First-principles data

Compound; Symmetry; experimental value; Theory; Remark; Heat of formation [eV/atom]
CsGeI₃ (cesium triiodogermanate); P2₁/m, monoclinic; -; PBE; -; -0.97
TaW₇; P2/m, monoclinic; -; PET-OMat-S (machine-learned potential); -; -0.04
HfSi₆C₄Ge₃; R3m, rhombohedral; -; PET-OMAD-S (machine-learned potential); -; 0.07
W2C; Pnnm; W2C (hexagonal): formation enthalpy = -0.0912 eV/atom (298 K); PBEsol; -; -0.08
MnNiAl₄; I4/mmm, tetragonal; -; SevenNet-0 (machine-learned potential); -; -0.38
Sr₂TiZrO₆; I4/m, tetragonal; -; SevenNet-l3i5+D3(BJ) (machine-learned potential); -; -3.27
InGaSe2Te; Cm; -; rev-vdW-DF2; -; -0.35
YTaO4; P-4m2; YTaO4 (M' monoclinic, P2/c): formation enthalpy = -2067 kJ/mol (powder, 298 K, oxide melt solution calorimetry with literature oxide enthalpies); PBE; -; -3.07
HfMn6Sn6; P6/mmm; -; r2SCAN; doubtful: it includes the strain energy of another functional's geometry; -0.07
ZrSe₂ (zirconium(IV) selenide); P4₂/nmc, tetragonal; -; MACE-MPA-0 (machine-learned potential); -; -1.06
ZrSi₂NbN₄; Cmmm, orthorhombic; -; PBEsol; -; -0.55
SnZn3O4; P3m1; -; PBEsol; -; -1.32